Calculated properties

PBE run on Cs2MoNaF6 (Fm-3m, #225), (111) in-plane biaxial strain of +2.4% finished: lattice constant a = 9.097 Å, density = 4.405 g/cm³, mean distance to the nearest neighbour = 2.342 Å, shortest distance from Mo to its first shell of neighbours = 2.089 Å, longest distance from Mo to its first shell of neighbours = 2.089 Å, strain normal to the (111) plane = -1.593 %
SCAN run on BiFe2AlO6 (R3, #146) finished: hole mass (harmonic mean over directions) = 1.347 m_e, largest spin moment on one atom = 3.985 μB
MACE-MPA-0+D3(BJ) (machine-learned potential) run on AlBN2 (P3m1, #156) finished: elastic constant C44 = 101.7 GPa, Poisson's ratio (Hill average) = 0.259, Vickers hardness (empirical estimate) = 20.07 GPa, longitudinal speed of sound in a polycrystal = 11.02 km/s, transverse speed of sound in a polycrystal = 6.283 km/s, elastic Debye temperature = 1035 K
rev-vdW-DF2 run on h-BN (P63/mmc), +1.6% uniaxial strain along [1-100] (remark: without LO-TO splitting) finished: highest zone-center phonon = 1323 cm⁻¹; vs experiment: unstrained BN (hexagonal, P63/mmc): highest zone-centre phonon = 1370 cm⁻¹ (Lorentz oscillator parameters from literature infrared data)